Computed values

rhombohedral Nb$_4$VN$_5$ [R$\bar{3}$m] was studied in PET-OMat-S (machine-learned potential), where its bulk modulus B$_0$ equals 276 GPa.

Within PBE, tetragonal Pt$_2$Cu [I4/mmm] (at the lattice parameters of Co$_2$Cu) is found to have an average DOS within approximately ±0.2 eV of the Fermi level of 0.917 states/eV per atom and a Fermi velocity averaged over the Fermi surface of 4.520 10⁵ m/s.

rhombohedral Hg$_2$Mg$_3$S$_4$Se [R3m] ((0001)-plane biaxial strain: +2%, cell clamped out of plane) was studied in PW91, where its calculated bandgap equals 0.5 eV.

rhombohedral Mg$_5$S$_3$Se$_2$ [R3m] was studied in MACE-MPA-0 (machine-learned potential), where its atomic volume equals 25 Å³/atom.

orthorhombic Nb$_3$MoO$_8$ [Cmmm] (-2% (100) biaxial strain) was studied in PBEsol, where its magnetization M equals 0.1 μB/atom.

orthorhombic MgZnSn$_4$O$_{10}$ [Amm2] was studied in PBEsol (remark: doubtful: it includes the strain energy of another functional's geometry), where its formation energy equals -1.8 eV/atom.

hcp Rh [P63/mmc] was studied in PBE (remark: without LO-TO splitting), where its top zone-centre optical mode equals 237 1/cm.

Within r²SCAN, ZrRuP [Pnma] (+1% uniaxial strain along [001]) is found to have a longest P–neighbour distance in the first coordination sphere of 2.766 Å and a mean lateral strain ε$_{lat}$ of -0.291 %.

Within mBJ, orthorhombic SnGeSi$_2$O$_8$ [Immm] (under 3 GPa) is found to have a directionally averaged hole effective mass (harmonic mean) of 1.557 m_e.

orthorhombic V$_9$Au$_2$Al [Pmmm] was studied in PBE, where its largest atomic spin magnetic moment equals 0.230 Bohr magnetons.

In2Ga3AlN6 [P3m1] was studied in PBEsol, where its formation energy equals -0.4 eV/atom.

Within revPBE+D3(BJ), a two-dimensional crystal of BiSb$_5$Se$_3$Te$_6$ is found to have a conduction band minimum below the vacuum level of 4.2 eV.

A two-dimensional crystal of TiVO$_4$ (ε$_{biax}$ = -0.8% in plane) was studied in LDA (VWN), where its average DOS within approximately ±0.2 eV of the Fermi level equals 0.568 states/eV per atom, its spin polarization near E$_F$ equals 97.83 % and its largest atomic spin magnetic moment equals 0.802 Bohr magnetons.

Within GFN1-xTB (tight binding), 2H-SiGe (-0.8% (0001) biaxial strain) is found to have an atomic volume of 23 Å³/atom.

Within PBE, Pt2Cu3 [R-3m] (-1% biaxial strain in the (11-20) plane) is found to have a length of lattice vector c of 31.97 Å, a mass density of 14.31 g/cm³, a nearest-neighbor distance averaged over all atoms of 2.562 Å, a shortest Cu–neighbor distance in the first coordination shell of 2.510 Å and a longest Cu–neighbour distance in the first coordination sphere of 2.727 Å.

β-quartz germanium(IV) oxide [P6$_2$22] was studied in PBEsol, where its calculated minimum direct energy gap equals 3.265 eV. As measured, GeO2 (rutile, P42/mnm) has an optical gap of 5.35 eV (direct-allowed transition).

Co4HfZrSi4 [C2/m] (+1% biaxial strain in the (100) plane) was studied in PET-OMAD-S (machine-learned potential), where its atomic volume equals 13 Å³/atom.

Si3Ge2Sn [Imm2] was studied in HSE06@PBE, where its calculated bandgap equals 0.8 eV.

Within EAM (force field), CoCuAl2 [P4/mmm] (at 5 GPa) is found to have an atomic volume of 13 Å³/atom.

CdSnSe2 [P-6m2] (at 3 GPa) was studied in r2SCAN+rVV10, where its average DOS within approximately ±0.2 eV of the Fermi level equals 0.341 states/eV per atom.

Within PET-OMat-S (machine-learned potential), ω-Zr [P6/mmm] is found to have an atomic volume of 23 Å³/atom. In experiments on Zr (Im-3m), the volume is 23.72 Å³/atom (diffraction).

rhombohedral Sn$_2$Ge$_3$Se$_3$Te$_2$ [R3m] was studied in PBEsol (remark: doubtful: the gap is so narrow that the bands may be inverted), where its CBM effective mass equals 0.10 m_e.

NbVN2 [Pmma] (+1% biaxial strain in the (010) plane) was studied in MACE-MPA-0 (machine-learned potential), where its energy difference ΔE with respect to the unstrained lattice equals 2.940 meV/atom and its mean biaxial stress (tension positive) equals 4.760 GPa.

Ga2AlSb3 [I-4m2] (-1% biaxial strain in the (001) plane) was studied in HSE06@PBE, where its calculated bandgap equals 1.2 eV.